We ran DFT (LDA) on ordered In0.75Ga0.25Te0.875S0.125 (space group Amm2) (at a pressure of 2 GPa) and found that its V/N is 26.3 Å3/atom.
Measurements on FeNi (P4/mmm) find a volume of 11.49 Å³/atom (diffraction). When the Fe-Ni compound FeNi (space group R-3m) is calculated with AM05, the V/N is 10.7 Å3/atom.
Experiment gives Se (P3121) a shear modulus of 6.6 GPa (trigonal gray, polycrystal), a Young's modulus of 23.4 GPa (hexagonal, isotropic average of single-crystal elastic constants, ultrasonics), a C11 of 18.6 GPa (trigonal, single crystal, 298 K), a C12 of 6.6 GPa (at room temperature, on a single crystal) and a C13 of 26.2 GPa (hexagonal, single crystal, 300 K). We ran DFT-PBEsol on trigonal Se (remark: doubtful: it relaxed to a cell whose proportions differ from the given one's by over 8%) and found that its G_Hill is 19.94 GPa, its polycrystalline Young's modulus (Hill) is 48.70 GPa, its single-crystal elastic constant C11 is 37.21 GPa, its single-crystal elastic constant C12 is 10.39 GPa and its single-crystal elastic constant C13 is 28.25 GPa.
When ordered Rb0.75Na0.25MgF3 (space group Im-3m) (under biaxial strain of +0.75% in the (111) plane) is calculated with DFT-PBE, the V/N is 13.8 Å3/atom.